First-principles data

| Crystal | Symmetry | System | Theory | Remark | Result | experimental value |
|---|---|---|---|---|---|---|
| GeSSe | C2, monoclinic | Ga_Ge center, substitution level 1/12 | PW91 | doubtful: it includes the strain energy of another functional's geometry | ΔE_sub 0.02 eV | - |
| Pt2S2SeTe | Cm, monoclinic | (010) surface plane, 5.6 Å thick film | r2SCAN meta-GGA | - | E_vac − EF 5.40 eV | - |
| Sc2AlInN4 | Pmm2, orthorhombic | - | PBE0 | - | calculated band-gap energy 3.04 eV | - |
| GaAlBi2 | P3m1, trigonal | Si_Ga center, 25% Si doping, +2% biaxial strain in the (0001) plane | DFT (PBEsol) | - | unit-cell edge length a 4.560 angstrom; cell parameter along the c axis 7.233 angstrom; doped-site bond distance d_avg, averaged over the 4 nearest neighbours 2.758 angstrom; relative variation of the volume per atom -0.777 % | - |
| CoNiSi4 | - | film with its surfaces parallel to the (100) planes, approximately 8 Å thick, {110} in cubic notation | DFT (PBE) | - | density of states N(E) averaged over approximately EF ± 0.2 eV 0.408 states/eV per atom | - |
| SnGe2SeTe2 | Cm, monoclinic | Te_Ge^0 center (site 2 of 2), 24 atoms/cell | r2SCAN meta-GGA | - | average outward displacement of the defect's nearest neighbors 0.144 angstrom; maximum displacement of a host atom from its unrelaxed position 0.811 angstrom | - |
| HfZr | R-3m, rhombohedral | - | PW91 | doubtful: it includes the strain energy of another functional's geometry | formation enthalpy 0.07 eV atom⁻¹ | - |
| reidite (ZrSiO4) | I41/a | (001) surface, 5.3 Å film | DFT (PBE) | - | E_surf 0.84 J/m² | - |
| β-Sn3N4 | - | (0001) surface plane, 5.2 Å thick film | DFT-LDA | doubtful: the cell's symmetry or starting geometry may have kept it from a lower structure | ionization energy 5.76 eV | Sn3N4 (Fd-3m): ionisation energy 5.9 eV (film) |
| KLaTi2O6 | I-42m, tetragonal | - | HSE06 hybrid DFT | - | calculated band-gap energy 3.34 eV | - |
| hcp Cu | P63/mmc | neutral H interstitial, 36-atom cell | DFT-LDA | - | density of states N(E) averaged over approximately EF ± 0.4 eV 0.306 states/eV per atom | - |
| Ga4Te3S | P3m1, trigonal | Pb_Ga center (site 1 of 4), (0001)-oriented, in-plane biaxial strain of -2%, 1 of 16 sites doped | DFT (PBE) | doubtful | M_tot per cell 0.306 μ_B; largest atomic spin magnetic moment 0.026 μ_B | - |
| Mg3ZnO4 | R-3m, rhombohedral | (11-20) surface plane, 6.0 Å thick film | DFT (PBE) | - | average nearest-neighbor distance ⟨dNN⟩ 2.006 angstrom; film thickness (nucleus to nucleus) 4.499 angstrom; minimum interatomic distance 1.981 angstrom | - |
| AlGa2As3 | Imm2, orthorhombic | Fe_Ga center, substitution level 1/10 | DFT (PBE) | doubtful | ΔE_sub 1.86 eV | - |
| CdCl2 | R-3m, rhombohedral | - | PBE+D3(BJ) | - | cell volume per atom 25.2 Å³/atom | volume 24.94 Å³/atom (diffraction) |
| Cd6SSe3Te2 | P3m1, trigonal | P_Te center (site 2 of 2), substitution level 1/6 | optB88-vdW | doubtful: it includes the strain energy of another functional's geometry | ΔE_sub 1.08 eV | - |
| MgZn3O4 | Imm2, orthorhombic | - | SevenNet-0 (machine-learned potential) | - | cell volume per atom 11.8 Å³/atom | - |
| tetragonal Bi2Pd | - | (100) surface plane, 5.0 Å thick film | DFT (PBEsol) | - | E_vac − EF 4.07 eV | - |
| hexagonal ZnS | - | (11-20) surface plane, 5.7 Å thick film | PET-MAD-S 1.6+D3(BJ) (machine-learned potential) | - | E_surf 0.69 J/m² | - |
| CdMg3ZnTe5 | Pm | - | DFT (PBEsol) | - | cell volume per atom 32.4 Å³/atom | - |
| ZrGeO4 | I4_1/a, tetragonal | (001) surface plane, 5.3 Å thick film | MACE-MPA-0 (machine-learned potential) | - | E_surf 0.87 J/m² | - |
| Ga2NP | P3m1 | (11-20) surface, 5.3 Å film | PET-OMat-S (machine-learned potential) | - | E_surf 0.55 J/m² | - |
| HfZrS2Se2 | C2/m, monoclinic | freestanding sheet, 2 layers thick | GLLB-SC | - | calculated band-gap energy 1.14 eV | - |
| Zn2NCl | R3m, rhombohedral | - | PBE+D3(BJ) | without LO-TO splitting | highest phonon wavenumber at q = 0 (without LO–TO splitting) 587 cm-1 | - |